DFT results

At the HSE06 hybrid DFT level, K₂PdS in P3₁21 shows a calculated energy gap of 1.63 eV.
According to HSE06 hybrid DFT, W₈Se₁₁S₁₄ in P3̄ has a calculated energy gap of 1.49 eV.
At the r2SCAN meta-GGA level, Mg₃CrO₄(SO₄)₂ in I4₁/amd shows a calculated energy gap of 2.81 eV.
According to r2SCAN meta-GGA, CdInAlGeP4 in I-4 has a calculated energy gap of 1.32 eV.
At the HSE06 hybrid DFT level, TlMg₅RhSn₁₁O₃₀ in Cm shows a calculated energy gap of 1.87 eV.
According to HSE06 hybrid DFT, MgAs₂O₆ in P3̄1m has a calculated energy gap of 5.34 eV.
According to HSE06 hybrid DFT, PbBi₂O₄ in P2₁ has a calculated energy gap of 2.44 eV.
As measured, Ru2TiSi (Fm-3m) has a band gap of 0.24 eV (polycrystal). At the HSE06 hybrid DFT level, Heusler Ru₂TiSi shows a calculated energy gap of 0.73 eV.